HfTiZnGa (I-4m2)
functional: r2SCAN+SOC
remark: doubtful: it includes the strain energy of another functional's geometry
ΔE_f: -0.36 eV/atom

Ta3WSi2 (Fmm2)
functional: r2SCAN+SOC
ΔE_f: -0.49 eV/atom

In2Ga2AlN5 (R3m)
functional: PBEsol
ΔE_f: -0.43 eV/atom

LaSi3Ge2 (Imm2)
functional: r2SCAN
ΔE_f: -0.15 eV/atom

V5MoN6 (P-62m)
functional: BEEF-vdW
ΔE_f: -0.99 eV/atom

V6B3C (Amm2)
functional: r2SCAN
ΔE_f: -0.75 eV/atom

RbIrSe2 (R3m)
functional: SevenNet-l3i5 (machine-learned potential)
ΔE_f: -0.56 eV/atom

Cd6ZnSe3Te4 (R3m)
functional: HSE06
ΔE_f: -0.66 eV/atom

Zn3NCl2I (Pm)
functional: PBEsol
ΔE_f: -0.65 eV/atom

Sc3Pt2Ga (P4/mmm)
functional: vdW-DF-C09
ΔE_f: -1.08 eV/atom

Ca3W2As6 (I4/mmm)
functional: HSE06
ΔE_f: -0.42 eV/atom

In2Ga2S3Te (P3m1)
functional: LAK
remark: doubtful: it includes the strain energy of another functional's geometry
ΔE_f: -0.68 eV/atom

AgAu2Cu9 (P-3m1)
functional: HSE06
ΔE_f: -0.03 eV/atom

BaCaAuSb (F-43m)
functional: SCAN
ΔE_f: -1.00 eV/atom

WGe2 (tungsten digermanide) (I4/mmm)
functional: r2SCAN
ΔE_f: 0.13 eV/atom

CsRbMg2Bi2 (P4mm)
functional: optB88-vdW
remark: doubtful: it includes the strain energy of another functional's geometry
ΔE_f: -0.56 eV/atom

CuAu-ordered copper gallium telluride
functional: PBEsol
ΔE_f: -0.23 eV/atom
experiment: CuGaTe2 (I-42d): formation enthalpy = -168.2 kJ/mol

BePb4S5 (R-3m)
functional: HSE06
ΔE_f: -0.43 eV/atom

In2Ga2AlSb5 (I-4m2)
functional: r2SCAN+D4
remark: doubtful: it includes the strain energy of another functional's geometry
ΔE_f: -0.20 eV/atom

ordered In0.5Ga0.5N (R3m)
functional: r2SCAN+SOC
remark: doubtful: it includes the strain energy of another functional's geometry
ΔE_f: -0.28 eV/atom

SrCa2LiN (P4/mmm)
functional: LAK
ΔE_f: -0.39 eV/atom

Be3Hg2Se3Te2 (Cm)
functional: WC
remark: doubtful: it includes the strain energy of another functional's geometry
ΔE_f: -0.38 eV/atom

Mg2Y (P6/mmm)
functional: r2SCAN
ΔE_f: -0.08 eV/atom
experiment: Mg2Y (P63/mmc): formation enthalpy = -36.01 kJ/mol (calorimetry)

Al6As5Sb (P3m1)
functional: PBEsol
ΔE_f: -0.36 eV/atom

BaPbCdO2Br2 (Cm)
functional: SevenNet-l3i5 (machine-learned potential)
ΔE_f: -1.62 eV/atom

Cu2HgSnTe4 (I-42m)
functional: r2SCAN+SOC
remark: doubtful: it includes the strain energy of another functional's geometry
ΔE_f: -0.19 eV/atom

Cs2LiSb (F-43m)
functional: r2SCAN
ΔE_f: -0.42 eV/atom

Y4ZnAl3 (P4/mmm)
functional: PET-OMat-S (machine-learned potential)
ΔE_f: -0.43 eV/atom

ordered CdS0.8Te0.2 (I-4m2)
functional: LDA
ΔE_f: -0.59 eV/atom

Lu6AlGaN2 (Fm-3m)
functional: r2SCAN
ΔE_f: -1.10 eV/atom

CoPtGeSi (Pmc21)
functional: HSE06
remark: doubtful: it includes the strain energy of another functional's geometry
ΔE_f: -0.45 eV/atom

ordered Sn0.2Ge0.4Si0.4 (R3m)
functional: optB86b-vdW
remark: doubtful: it includes the strain energy of another functional's geometry
ΔE_f: 0.11 eV/atom